ordered AgInI0.5Cl0.5Br [P4mm] was studied in DFT (r2SCAN), where its one-third of the trace of the high-frequency dielectric tensor equals 4.460.
rock-salt SrTe [Fm-3m] (+1.5% biaxial strain in the (001) plane) was studied in DFT (PBEsol), where its harmonic average of the effective mass of holes over crystal directions equals 0.333 m0, its strain-induced change in total energy equals 4.363 meV per atom and its average in-plane stress (σ_xx + σ_yy)/2 (tensile > 0) equals 1.279 GPa.
Within DFT (PBEsol), Al3As2Sb [P3m1] (+1.5% (10-10) biaxial strain) is found to have a conduction-band effective mass of 0.09 m0.
Within DFT (r2SCAN), CdS [P63/mmc] is found to have a computed bandgap energy of 1.22 eV. In experiments on CdS (P63mc), the band gap is 2.4 eV (295 K).
Within DFT (PBE), CuTlSn2As4 [I-4] (at 3 GPa) is found to have a lattice parameter along the a axis of 5.959 angstrom, a c of 11.87 angstrom, a ρ of 6.341 g/cc, an average nearest-neighbor distance of 2.476 angstrom and a Cu-site bond length averaged over the 4 nearest neighbours of 2.370 angstrom.
Within PET-OMat-S (machine-learned potential), cubic double perovskite Sr2NiWO6 is found to have a cell volume per atom of 12.8 Å³/atom. Experimentally, Sr2NiWO6 (I4/m) has a volume of 12.22 Å³/atom (diffraction).
LiInSn2O6 [R3] was studied in SevenNet-0 (machine-learned potential), where its cell volume per atom equals 12.4 Å³/atom.
diamond (C) (+2.4% (001) biaxial strain) was studied in PET-MAD-S 1.6 (machine-learned potential), where its wavenumber of the lowest-lying optical phonon at the Brillouin zone centre (negative if imaginary) equals 1211 1/cm.
NbVWS8 [Cm] was studied in rev-vdW-DF2, where its computed bandgap energy equals 0.00 eV.
Within DFT (PBE), RuGe [P63/mmc] (atoms initially in the NiAs-type arrangement) is found to have an average DOS within approximately ±0.2 eV of the Fermi level of 0.613 states/eV per atom and an E − E(P213) of 150.8 meV per atom.
Within DFT (PBE), SrFe5P3 [Cmcm] is found to have an E_f of -0.57 eV/atom.
Within DFT (PBEsol), 14H-SiC [P3m1] (ε_[1-100] = -0.8%, uniaxial) is found to have a cell volume per atom of 10.3 Å³/atom. In the lab, unstrained SiC (P3m1) shows a volume of 10.35 Å³/atom (diffraction).
Within DFT (PBE), hcp Ru [P63/mmc] (at 12 GPa) is found to have an average DOS within approximately ±0.2 eV of the Fermi level of 0.764 states/eV per atom.
PbHgS2 [P3m1] was studied in WC, where its E_f equals -0.39 eV/atom.
BiS2 [C2/m] (+1% (001) biaxial strain) was studied in PBE+D3(BJ), where its computed E_g (direct) equals 1.241 eV.
Within DFT (PBEsol), ordered Cd0.5Zn0.5Te [R3m] is found to have an E − E(P-4m2) of 7.23 meV per atom.